First-principles data

PBEsol0 gives PbSrHf₂O₆ (space group Fm-3m, No. 225) a calculated minimum vertical band gap of 5.320 eV.
PBE+U gives Eu2PtNi4B3 (space group P4/mbm) a cell parameter a of 8.589 angstrom and a length of lattice vector c of 4.179 angstrom.
SevenNet-l3i5 (machine-learned potential) gives Fe₃Co (space group Cmmm, No. 65) (uniaxial strain ε = +3% along [010]) a volume per atom of 11.4 Å3/atom.
GGA-PBEsol predicts that Ta2NbSi6 (space group C222) (+2% biaxial strain in the (001) plane, other dimensions held) (remark: doubtful: the average over energy may be far from the value at the Fermi level itself, and can even change the other way) has an average DOS within approximately ±0.2 eV of the Fermi level of 0.363 states/eV per atom.
GGA-PBE predicts that SiGe (space group P3m1, No. 156) has an enthalpy of formation of 0.03 eV atom⁻¹.
GGA-PBEsol gives LaYCr₂O₆ (space group R3, No. 146) (uniaxial strain ε = +1% along [0001]) a maximum local spin moment of 2.815 μ_B.
GGA-PBEsol gives barium vanadium sulfide (BaVS₃) (space group P6₃/mmc, No. 194) a volume per atom of 20.9 Å3/atom. As measured, it has a volume of 21.97 Å³/atom (diffraction).
GGA-PBEsol gives Bi₂RuTiO₆ (space group R-3, No. 148) a volume per atom of 11.8 Å3/atom.
GGA-PBEsol predicts that cubic gadolinium aluminate has a maximum local spin moment of 6.903 μ_B. In the lab, GdAlO3 (Pnma) shows an ordered moment of 6.1 μB (for Gd, below 0.83 of the Néel temperature, neutron diffraction).
GGA-PBEsol gives SrPbZrNbO6 (space group I-4) a volume per atom of 13.4 Å3/atom.
PBE+D3(BJ) predicts that WMoTa₂S₈ (space group P3m1, No. 156) has a volume per atom of 18.1 Å3/atom.
AM05 gives Mo2TiNbN4 (space group Pmmm) (remark: without LO-TO splitting) a highest Γ-point phonon frequency of 605 cm⁻¹.
HSE06@PBE gives zinc disulfide (ZnS₂) (space group Pa-3, No. 205) a calculated minimum vertical band gap of 2.830 eV.
GGA-PBEsol gives Sn₂Mo₂N₅F₅ (space group Pm, No. 6) (remark: doubtful) a maximum first-shell Sn–neighbour separation r_max of 2.344 angstrom.
mBJ gives Cd₂SeTe (space group P-4m2, No. 115) (-2.4% biaxial strain parallel to (001)) a calculated minimum vertical band gap of 1.608 eV.
r²SCAN predicts that rock-salt NbC (space group Fm-3m) has an enthalpy of formation of -0.69 eV atom⁻¹. In the lab, NbC (Fm-3m) shows a formation enthalpy of -139.8 kJ/mol (NaCl type).